Simulation summary

r2SCAN+U+rVV10 gives cubic hafnium vanadate (space group Pa-3) a modulus of rigidity (G) of 31 GPa and a Young modulus of 82 GPa. In the lab, HfV2O7 (Pa-3) shows a Young's modulus of 73 GPa (film, nanoindentation).

DFT-r2SCAN gives MgHf3N4 (space group Pm-3m) a minimum plasma energy over polarizations of 6.70 eV, a middle principal plasma frequency normalised by the highest of 1, an integrated solar absorptance A_sol of an optically flat surface of 31 %, a visible light transmittance of a film 10 nm thick of 69 %, a Q_LSP (−ε′/ε″) at 633 nm of 0.92 and an optical reflectivity at a wavelength of 633 nm of 52 %.

DFT-r2SCAN gives Cs2Sr2SbAsO6 (space group P3) a ΔH_f of -2.19 eV/atom.

G0W0 from PBEsol predicts that Mn3FeNi6 (space group P4/mmm) (start: PBEsol) has a G0W0/PBEsol hot-electron lifetime at 2 eV of 3.3 fs, a hot-electron inelastic scattering length at 2 eV by G0W0 starting from PBEsol of 1.2 nm, a hole lifetime at 2 eV (G0W0 on PBEsol) of 2.0 fs, a hole inelastic mean free path at 2 eV (G0W0 on top of PBEsol) of 0.3 nm, a hot-electron inelastic scattering length at 5 eV by G0W0 starting from PBEsol of 1.1 nm and a ratio of majority-spin to minority-spin electron inelastic mean free paths at 2 eV (G0W0 on PBEsol) of 18.4.

DFT-r2SCAN predicts that Zr3TiN4 (space group R-3m) has a relative spread of the superconducting gap over the Fermi surface (r2SCAN, with any SOC correction) of 34 %, a defect-free London length λ_L calculated with r2SCAN, including the spin-orbit correction if any of 38 nm, a r2SCAN superconducting coherence length in the clean limit, including any spin-orbit correction of 43 nm, an electron–phonon coupling constant times mean square phonon energy (r2SCAN, including any spin–orbit correction) of 1166 meV² and a logarithmic average phonon frequency ω_log in r2SCAN, including any spin-orbit correction of 29.1 meV.

Boltzmann equation in r2SCAN predicts that Lu4HfGe2O12 (space group P-1) has an off-diagonal fraction κ_OD/κ_L at 300 K (BTE, r2SCAN) of 14.88 %, an anisotropy factor κ_lat(max)/κ_lat(min) at T = 300 K from the BTE with the r2SCAN meta-GGA of 1.39, a lattice thermal conductivity along the least conductive direction at 300 K (BTE, r2SCAN) of 2.69 W/(m K), a mean ratio of phonon line width to phonon frequency at 300 K (DFT-BTE, r2SCAN) of 3.07 % and a κ_l,avg at T = 300 K (r²SCAN) of 3.3 W/(m K).

DFT-HSE06 gives CdBe5Te6 (space group P31m) a volume of 24.1 Å^3/atom.

r2SCAN+rVV10 predicts that Cd2Se3S (001) (space group Pm) has a γ_surf of 0.43 J/m².